{"formula": "CV2", "sg": "Pbcn", "case": "at 2.5 GPa", "xc": "r2SCAN", "cell parameter a [Å]": 4.498, "length of lattice vector b [Å]": 5.729, "c-axis length [Å]": 4.992, "density [g/cm3]": 5.880, "mean nearest-neighbour (NN) spacing [Å]": 1.999, "shortest bond length from V to its first coordination sphere [Å]": 1.999, "measured": "CV2 (Fe2N type, P63/mmc) at ambient pressure: density = 5.75 g/cm³; CV2 (Pbcn): a = 4.567, b = 5.744, c = 5.026 Å (diffraction, on the paper's own axes)"}
{"formula": "SnMoS2Se2", "sg": "R3m, rhombohedral", "case": "P = 3 GPa", "xc": "r2SCAN+D3(BJ)", "cell parameter a [Å]": 3.425, "c-axis length [Å]": 35.75, "density [g/cm3]": 5.992, "mean nearest-neighbour (NN) spacing [Å]": 2.532, "mean Mo-site bond distance (CN = 6) [Å]": 2.506}
{"formula": "hafnium trisulfide", "sg": "P2_1/m, monoclinic", "case": "+0.5% uniaxial strain parallel to [010]", "xc": "HSE06+D3", "cell parameter a [Å]": 5.074, "length of lattice vector b [Å]": 3.595, "c-axis length [Å]": 9.112, "density [g/cm3]": 5.526, "mean nearest-neighbour (NN) spacing [Å]": 2.314, "shortest bond length from Hf to its first coordination sphere [Å]": 2.573, "measured": "HfS3 (monoclinic ZrSe3-type, P21/m): a = 5.114, b = 3.608, c = 8.974 Å (powder XRD, on the paper's own axes); unstrained HfS3 (P21/m): density = 5.7 g/cm³"}
{"formula": "ilmenite-type zinc metagermanate", "xc": "r2SCAN", "cell parameter a [Å]": 4.976, "c-axis length [Å]": 13.86, "density [g/cm3]": 6.233, "mean nearest-neighbour (NN) spacing [Å]": 1.899, "shortest bond length from O to its first coordination sphere [Å]": 1.875, "distance from oxygen to the furthest atom in its first coordination sphere [Å]": 1.997, "measured": "a = 4.957, c = 13.86 Å (ilmenite type, high-pressure phase)"}
{"formula": "In5PSb4", "sg": "Cmmm", "xc": "r2SCAN", "cell parameter a [Å]": 5.759, "length of lattice vector b [Å]": 23.70, "c-axis length [Å]": 4.048, "density [g/cm3]": 6.564, "mean nearest-neighbour (NN) spacing [Å]": 2.973, "shortest bond length from Sb to its first coordination sphere [Å]": 3.017}
{"formula": "InNiPtMg", "sg": "F-43m, cubic", "case": "+2% uniaxial strain parallel to [111]", "xc": "r2SCAN", "cell parameter a [Å]": 6.320, "density [g/cm3]": 10.34, "mean nearest-neighbour (NN) spacing [Å]": 2.717, "shortest bond length from Mg to its first coordination sphere [Å]": 2.713, "distance from magnesium to the furthest atom in its first coordination sphere [Å]": 2.808, "average transverse strain [%]": -0.566}
{"formula": "TaMnPd6", "sg": "P4/mmm", "case": "at 10 GPa", "xc": "PBEsol", "cell parameter a [Å]": 3.833, "c-axis length [Å]": 7.647, "density [g/cm3]": 12.92, "mean nearest-neighbour (NN) spacing [Å]": 2.701}
{"formula": "Pt6MnMg5", "sg": "Immm, orthorhombic", "xc": "r2SCAN", "remark": "not the ground state", "cell parameter a [Å]": 4.187, "length of lattice vector b [Å]": 7.009, "c-axis length [Å]": 12.56, "density [g/cm3]": 12.13, "mean nearest-neighbour (NN) spacing [Å]": 2.719}
{"formula": "H4MnAs3NS6", "sg": "R3", "case": "+1.5% biaxial strain in the (0001) plane", "xc": "HSE06", "cell parameter a [Å]": 9.420, "c-axis length [Å]": 11.26, "density [g/cm3]": 2.822, "mean nearest-neighbour (NN) spacing [Å]": 1.846, "shortest bond length from As to its first coordination sphere [Å]": 2.180, "distance from arsenic to the furthest atom in its first coordination sphere [Å]": 2.323, "measured": "unstrained H4MnAs3NS6 (R3): a = 9.187, c = 10.854 Å (93 K, diffraction)"}
{"formula": "ytterbium(II) iodide", "sg": "Pnnm, orthorhombic", "xc": "HSE06", "cell parameter a [Å]": 7.135, "length of lattice vector b [Å]": 7.523, "c-axis length [Å]": 4.609, "density [g/cm3]": 5.731, "mean nearest-neighbour (NN) spacing [Å]": 3.111, "shortest bond length from I to its first coordination sphere [Å]": 3.111, "measured": "YbI2 (hexagonal, P-3m1): density = 5.8 g/cm³"}
{"formula": "HgBaAsF", "sg": "P4/nmm, tetragonal", "xc": "r2SCAN", "cell parameter a [Å]": 4.485, "density [g/cm3]": 7.658, "mean nearest-neighbour (NN) spacing [Å]": 2.742, "shortest bond length from Ba to its first coordination sphere [Å]": 2.664, "distance from barium to the furthest atom in its first coordination sphere [Å]": 2.664}
{"formula": "Ti5VC6", "sg": "C2/m, monoclinic", "xc": "r2SCAN", "cell parameter a [Å]": 5.263, "length of lattice vector b [Å]": 9.122, "c-axis length [Å]": 5.266, "density [g/cm3]": 5.048, "mean nearest-neighbour (NN) spacing [Å]": 2.132, "conventional-cell β [degrees]": 109.5}
{"formula": "Ag12Sn2BiSb", "sg": "I4/mmm", "xc": "r2SCAN", "cell parameter a [Å]": 6.084, "c-axis length [Å]": 16.72, "density [g/cm3]": 9.992, "mean nearest-neighbour (NN) spacing [Å]": 2.969}
{"formula": "monoclinic aluminum niobate", "case": "-0.8% uniaxial strain parallel to [010]", "xc": "r2SCAN", "cell parameter a [Å]": 12.17, "length of lattice vector b [Å]": 3.734, "c-axis length [Å]": 6.492, "density [g/cm3]": 4.350, "mean nearest-neighbour (NN) spacing [Å]": 1.857, "shortest bond length from Al to its first coordination sphere [Å]": 1.840, "measured": "AlNbO4 (C2/m): a = 12.156, b = 3.735, c = 6.489 Å (X-ray powder diffraction, on the paper's own axes)"}
{"formula": "TiCu2Se2Te", "sg": "Imm2, orthorhombic", "case": "under biaxial strain of -3% in the (001) plane", "xc": "HSE06", "cell parameter a [Å]": 3.978, "length of lattice vector b [Å]": 11.45, "c-axis length [Å]": 6.106, "density [g/cm3]": 5.499, "mean nearest-neighbour (NN) spacing [Å]": 2.416, "shortest bond length from Cu to its first coordination sphere [Å]": 2.410}
{"formula": "Sc3InAl2N6", "sg": "Amm2", "xc": "HSE06", "cell parameter a [Å]": 4.425, "length of lattice vector b [Å]": 4.441, "c-axis length [Å]": 12.99, "density [g/cm3]": 5.043, "mean nearest-neighbour (NN) spacing [Å]": 2.083, "shortest bond length from N to its first coordination sphere [Å]": 2.002}
{"formula": "MgPb5Se3Te3", "sg": "P3m1, trigonal", "case": "under biaxial strain of -4.5% in the (11-20) plane", "xc": "HSE06", "cell parameter a [Å]": 4.298, "c-axis length [Å]": 20.76, "density [g/cm3]": 8.059, "mean nearest-neighbour (NN) spacing [Å]": 2.924, "shortest bond length from Pb to its first coordination sphere [Å]": 2.944, "distance from lead to the furthest atom in its first coordination sphere [Å]": 3.215}
{"formula": "PtNi", "sg": "Amm2, orthorhombic", "xc": "r2SCAN", "cell parameter a [Å]": 4.326, "length of lattice vector b [Å]": 7.956, "c-axis length [Å]": 4.639, "density [g/cm3]": 15.84, "mean nearest-neighbour (NN) spacing [Å]": 2.582, "shortest bond length from Pt to its first coordination sphere [Å]": 2.557}
{"formula": "CuCd4O5", "sg": "R3m, rhombohedral", "case": "P = 8 GPa", "xc": "r2SCAN", "cell parameter a [Å]": 3.428, "c-axis length [Å]": 42.56, "density [g/cm3]": 6.822, "mean nearest-neighbour (NN) spacing [Å]": 2.073, "mean Cu-site bond distance (CN = 4) [Å]": 1.975}
{"formula": "ordered Hf2Zr0.5Ti0.5N2O3", "sg": "Cm, monoclinic", "case": "P = 4 GPa", "xc": "r2SCAN", "cell parameter a [Å]": 10.30, "length of lattice vector b [Å]": 3.965, "c-axis length [Å]": 10.39, "density [g/cm3]": 7.865, "mean nearest-neighbour (NN) spacing [Å]": 2.040, "shortest bond length from N to its first coordination sphere [Å]": 2.022}
{"formula": "SbO2IF8", "sg": "P2_1/c, monoclinic", "case": "P = 6 GPa", "xc": "r2SCAN+D3(BJ)", "cell parameter a [Å]": 5.127, "length of lattice vector b [Å]": 9.305, "c-axis length [Å]": 11.67, "density [g/cm3]": 5.235, "mean nearest-neighbour (NN) spacing [Å]": 1.831, "shortest bond length from F to its first coordination sphere [Å]": 1.816, "measured": "SbO2IF8 (P21/c): a = 5.72, b = 9.96, c = 12.56 Å (single crystal, single-crystal X-ray diffraction, on the paper's own axes)"}
{"formula": "CuBaSO", "sg": "Pmmm, orthorhombic", "case": "-1.5% uniaxial strain parallel to [001]", "xc": "r2SCAN", "cell parameter a [Å]": 4.182, "length of lattice vector b [Å]": 4.385, "c-axis length [Å]": 4.385, "density [g/cm3]": 5.140, "mean nearest-neighbour (NN) spacing [Å]": 2.402, "shortest bond length from S to its first coordination sphere [Å]": 2.193}
{"formula": "ReRh3As4", "sg": "Pm, monoclinic", "xc": "r2SCAN", "cell parameter a [Å]": 5.683, "length of lattice vector b [Å]": 3.527, "c-axis length [Å]": 6.252, "density [g/cm3]": 10.53, "mean nearest-neighbour (NN) spacing [Å]": 2.447, "conventional-cell β [degrees]": 90.65}
{"formula": "YZnAl", "sg": "P63/mmc", "xc": "r2SCAN", "cell parameter a [Å]": 4.426, "c-axis length [Å]": 7.313, "density [g/cm3]": 4.853, "mean nearest-neighbour (NN) spacing [Å]": 2.751}
{"formula": "ordered Ba1.5Sr0.5GeO4", "sg": "Amm2, orthorhombic", "xc": "HSE06", "cell parameter a [Å]": 5.582, "length of lattice vector b [Å]": 5.582, "c-axis length [Å]": 12.90, "density [g/cm3]": 6.388, "mean nearest-neighbour (NN) spacing [Å]": 2.129, "shortest bond length from O to its first coordination sphere [Å]": 1.855}
{"formula": "Tl6Co5Mn", "sg": "Cmmm, orthorhombic", "case": "under biaxial strain of +1% in the (001) plane", "xc": "PBEsol", "cell parameter a [Å]": 4.497, "length of lattice vector b [Å]": 13.75, "c-axis length [Å]": 6.331, "density [g/cm3]": 13.37, "mean nearest-neighbour (NN) spacing [Å]": 2.718, "shortest bond length from Co to its first coordination sphere [Å]": 2.670}
{"formula": "Sr2TeSeV4O16", "sg": "C2/m, monoclinic", "case": "P = 3 GPa", "xc": "r2SCAN", "cell parameter a [Å]": 16.15, "length of lattice vector b [Å]": 5.712, "c-axis length [Å]": 8.178, "density [g/cm3]": 4.121, "mean nearest-neighbour (NN) spacing [Å]": 1.800, "shortest bond length from O to its first coordination sphere [Å]": 1.650}
{"formula": "GaFeMn14", "sg": "Amm2, orthorhombic", "xc": "PBEsol", "remark": "doubtful", "cell parameter a [Å]": 8.007, "length of lattice vector b [Å]": 4.910, "c-axis length [Å]": 8.582, "density [g/cm3]": 8.807, "mean nearest-neighbour (NN) spacing [Å]": 2.390}
{"formula": "Ni2PdCu3Fe6", "sg": "P4/mmm, tetragonal", "xc": "PBEsol", "cell parameter a [Å]": 2.528, "c-axis length [Å]": 21.58, "density [g/cm3]": 9.026, "mean nearest-neighbour (NN) spacing [Å]": 2.503}
{"formula": "Ni3Co3Ru", "sg": "R3m, rhombohedral", "xc": "r2SCAN", "cell parameter a [Å]": 2.527, "c-axis length [Å]": 42.82, "density [g/cm3]": 9.550, "mean nearest-neighbour (NN) spacing [Å]": 2.473}
{"formula": "Ni6CoZr", "sg": "P4/mmm, tetragonal", "xc": "r2SCAN", "cell parameter a [Å]": 5.123, "c-axis length [Å]": 3.592, "density [g/cm3]": 8.848, "mean nearest-neighbour (NN) spacing [Å]": 2.486}
{"formula": "β-BiFeO3", "sg": "Pnma", "xc": "r2SCAN", "remark": "not the ground state", "cell parameter a [Å]": 5.681, "length of lattice vector b [Å]": 7.816, "c-axis length [Å]": 5.444, "density [g/cm3]": 8.595, "mean nearest-neighbour (NN) spacing [Å]": 2.087, "shortest bond length from Fe to its first coordination sphere [Å]": 2.035, "measured": "BiFeO3 (R3c): density = 8.31 g/cm³ (polycrystal, pycnometer)"}